Computed values

[r2SCAN+rVV10] In5Ga3Se6S2 in P3m1, trigonal, -0.8% strain applied along the [0001] axis: computed direct gap E_g,dir = 0.854 eV
[optB88-vdW] NaLiCrO4 in Cmcm, orthorhombic, +2.25% [001]/[100] shear strain: computed direct gap E_g,dir = 2.629 eV
[PBE+D3] thortveitite-type In2Ge2O7, [001] axis strained by +2.4%, remaining dimensions unchanged: computed direct gap E_g,dir = 1.784 eV; vs measured: unstrained In2Ge2O7 (C2/m): band gap = 4.43 eV
[r2SCANh] Lu2O3 in P-3m1, on the lattice of La2O3: computed direct gap E_g,dir = 4.101 eV; vs measured: unstrained Lu2O3 (cubic, Ia-3): band gap = 5.8 eV
[HSE] TiO2 in P4_2/nmc, tetragonal, at the lattice parameters of ZrO2: computed direct gap E_g,dir = 3.445 eV; vs measured: unstrained TiO2 (anatase, I41/amd): smallest direct gap = 3.98 eV (experiment quoted from earlier work)
[GW (G₀W₀@PBE)] cubic PbTiO3 in Pm-3m, cubic, starting symmetry: Pmmm: computed direct gap E_g,dir = 2.834 eV
[GGA-PBEsol] β-Si3N4 in P6_3/m, hexagonal: computed direct gap E_g,dir = 4.354 eV; vs measured: Si3N4 (Fd-3m): band gap = 5.05 eV
[HSE06@PBE] HfF2I2 in Cmmm, orthorhombic, under 1 GPa: computed direct gap E_g,dir = 2.886 eV